Computed values

magnesium tantalum tungsten oxide Mg$_{4}$Ta$_{2}$WO$_{12}$ (R$\bar{3}$) / r²SCAN / net magnetic moment μ: 0.0 μB/atom
Pb$_{4}$Al$_{6}$O$_{12}$Te (I$\bar{4}$3m) / r²SCAN / net magnetic moment μ: 0.0 μB/atom
chalcopyrite CuBSe$_{2}$ / HSEsol / net magnetic moment μ: 0.0 μB/atom
bismuth magnesium sulfide Bi$_{4}$MgS$_{7}$ (P$\bar{3}$m1) / r²SCAN+rVV10 / net magnetic moment μ: 0.0 μB/atom
CsNaY$_{3}$(O$_{2}$)F$_{9}$ (Amm2) / r²SCAN+rVV10 / net magnetic moment μ: 0.0 μB/atom
yttrium indium hydride Y$_{2}$InH (P4/nmm) / r²SCAN (remark: the magnetic order is undecided) / net magnetic moment μ: 0.1 μB/atom
cobalt tantalum nitride CoTaN$_{2}$ (R$\bar{3}$m) / r²SCAN (remark: the magnetic order is undecided) / net magnetic moment μ: 0.0 μB/atom
Gd$_{2}$C (digadolinium carbide) (P$\bar{3}$m1) / r²SCAN / net magnetic moment μ: 5.3 μB/atom; vs observed: Gd2C (anti-CdCl2-type layered rhombohedral, R-3m): saturation moment per atom 5.2 μB (single crystal, 2 K, vibrating sample magnetometry)
ordered Hf$_{0.5}$Ti$_{0.5}$Pt$_{3}$ (P6$_{3}$/mmc) / r²SCAN / net magnetic moment μ: 0.0 μB/atom
AgSbS2 (Cm) / HSE06 / net magnetic moment μ: 0.0 μB/atom
sodium vanadium oxide Na$_{2}$V$_{3}$O$_{7}$ (P$\bar{3}$1c) / r²SCAN+U (remark: the magnetic order is undecided) / net magnetic moment μ: 0.2 μB/atom
KBa$_{7}$Fe$_{2}$Ti$_{3}$Nb$_{3}$O$_{24}$ (R3m) / r²SCAN+U / net magnetic moment μ: 0.0 μB/atom
Bi$_{2}$Ge$_{4}$Se$_{5}$S$_{2}$ (Cm) / r²SCAN+D4 / net magnetic moment μ: 0.0 μB/atom
chalcopyrite magnesium silicon diphosphide / HSE06 / net magnetic moment μ: 0.0 μB/atom
KNaBaGa$_{2}$O$_{2}$N$_{2}$ (P2/m) / r²SCAN / net magnetic moment μ: 0.0 μB/atom
Ac$_{2}$HPO$_{2}$ (Pbcm) / r²SCAN+D4 / net magnetic moment μ: 0.0 μB/atom